Calculated properties

crystal  symmetry  system  method  result  experiment
Li2ZnGe  F-43m  -  r²SCAN+D3  volume 13.7 Å³ per atom  volume 14.28 Å³/atom (diffraction)
potassium tungstate  C2/m  at the r²SCAN equilibrium geometry  RPA  formation energy -2.32 eV per atom  formation enthalpy -1582 kJ/mol, or -2.342 eV/atom (298.15 K, assessed thermochemical value)
cubic Laves phase SmRh2  -  -  SCAN  formation energy -0.78 eV per atom  formation enthalpy -197 kJ/mol (by direct synthesis calorimetry)
L21 Ni2MnGa  -  -  BEEF-vdW  magnetic moment 1.07 μB per atom  saturation moment per atom 1 μB (bulk samples)